Calculated properties

| crystal | symmetry | case | functional | result | measured |
|---|---|---|---|---|---|
| ordered AgGaSe<sub>0.5</sub>S<sub>1.5</sub>(101) slab | No. 5 | - | DFT (r2SCAN) | E<sub>surf</sub> 0.5 J/m2 | - |
| Ho<sub>3</sub>N<sub>2</sub>(10-11) slab | No. 164 | - | DFT (r2SCAN) | workfunction 2.9 eV | - |
| FeAsO4 | Imma | - | r2SCAN+U | largest site-resolved magnetic moment 4.04 μB; magnetisation μ<sub>0M</sub> 0.00 T; energy by which FM order is favored over the best competing order -44 meV per magnetic atom | FeAsO4 (P21/c): ordered moment = 4.01 μB (for Fe, 4.2 K, time-of-flight neutron powder diffraction) |
| AlTe | No. 194 | - | self-consistent phonons (a learned potential corrected by r2SCAN+rVV10, on DFT's structure as the potential relaxed it when warm) | SCPH phonon free energy at 600 K using a machine-learned potential corrected to r2SCAN -162.6 meV atom⁻¹; SCPH anharmonicity parameter σ at T = 600 K with an interatomic potential corrected to the r2SCAN+rVV10 level 0.278 | - |
| MnFe<sub>2</sub>Co<sub>3</sub> | No. 123 | - | phonons alone in PBEsol, with the spins held in order, at 300 K | mean free path of conduction electrons at 300 K limited by lattice vibrations alone 30.5 nm; ρ<sub>ph</sub>(300 K) 6.58 μΩ cm | - |
| Sb3TeS2 | P-3m1 | (0001) surface | r2SCAN+rVV10 | E<sub>surf</sub> 0.2 J/m2 | - |
| Hg5Se4S | R3m | - | DFT (r2SCAN) | density 7.78 g cm⁻³; energy above the lowest-energy combination of other phases 15 meV atom⁻¹; E<sub>coh</sub> per atom 1.78 eV atom⁻¹; D(E<sub>F</sub>) 0.01 per eV per atom | - |
| ordered ZnGe<sub>0.5</sub>Si<sub>0.5</sub>N<sub>2</sub> | No. 31 | temperature: 300 | Boltzmann equation in PBEsol | average lattice thermal conductivity at 300 K from the Boltzmann transport equation (PBEsol) 57.13 W/m·K; phonon thermal conductivity κ<sub>ph</sub> in the direction where it is lowest, from the Boltzmann equation with the PBEsol functional at 300 K 49.64 W/m·K; ratio of κ<sub>ph</sub> in the most conductive direction to that in the least conductive (300 K, Boltzmann equation, PBEsol) 1.26; mean relative phonon linewidth at 300 K (BTE, PBEsol) 0.59 %; relative contribution of phonon coherences to the lattice thermal conductivity at 300 K (BTE, PBEsol) 0.31 % | - |
| X2 phase Y<sub>2</sub>SiO<sub>5</sub> | - | temperature: 300, grain: 1 | hybrid DFT (HSE06) | phonon thermal conductivity along c at 300 K from Boltzmann transport calculations with the HSE06 hybrid functional 3.64 W/m·K | thermal conductivity = 4.4 W/(m K) (monoclinic C, single crystal) |
| ordered LiGa<sub>0.5</sub>Al<sub>0.5</sub>S<sub>2</sub> | No. 82 | - | hybrid DFT (HSE06) | calculated min. direct gap 4.59 eV; calculated band gap including spin-orbit coupling 4.58 eV; density 2.48 g cm⁻³; energy above the lowest-energy combination of other phases 2 meV atom⁻¹ | - |
| CsRb<sub>2</sub>Au<sub>7</sub> | No. 38 | - | DFT (r2SCAN) | density 10.00 g cm⁻³; energy above the lowest-energy combination of other phases -1 meV atom⁻¹; E<sub>coh</sub> per atom 2.91 eV atom⁻¹; D(E<sub>F</sub>) 0.22 per eV per atom | - |
| Sr<sub>3</sub>Hf<sub>2</sub>O<sub>7</sub> | No. 63 | - | DFT (r2SCAN) | net magnetic moment μ 0.0 μ_B/atom | - |